Computed values

With PBEsol+DMFT, we obtain for the (101) surface of tetragonal Al1 Fe2 Ti3 [P4/mmm, no. 123] (5.6 Å thick film) a calculated band gap of 0.0 eV.

With rev-vdW-DF2, we obtain for the (100) surface of orthorhombic Al1 Ga1 Sb2 [Pmn2₁, no. 31] (17.3 Å thick film) a calculated band gap of 0.7 eV.

Calculations on the (100) surface of orthorhombic N2 O1 Ta1 Y1 [Pnma, no. 62] (11.4 Å thick film) with HSE06 yield a calculated band gap of 3.2 eV. As measured, bulk N2 O1 Ta1 Y1 (alloy, Pnma) has a band gap of 2.1 eV (diffuse reflectance).

With r2SCAN, we obtain for the (10-10) surface of hexagonal Br3 Cs1 Mn1 [P6₃/mmc, no. 194] (6.5 Å thick film) (remark: not the ground state) a calculated band gap of 2.4 eV.

Calculations on an isolated sheet of rhombohedral Ge6 In1 Te8 [R-3, no. 148] (1-layer) with HSE06 yield a calculated band gap of 0.0 eV.

With PBEsol, we obtain for the (11-20) surface of rhombohedral Ag1 In2 Sr1 [R-3m, no. 166] (4.7 Å thick film) a calculated band gap of 0.0 eV.

With optB88-vdW, we obtain for the (100) surface of SrCa2Cu9 [C2/m] (4.2 Å film) a calculated band gap of 0.0 eV.

Calculations on the (10-10) surface of Y2SnC [P63/mmc] (6.2 Å film) with HSE06 yield a calculated band gap of 0.0 eV.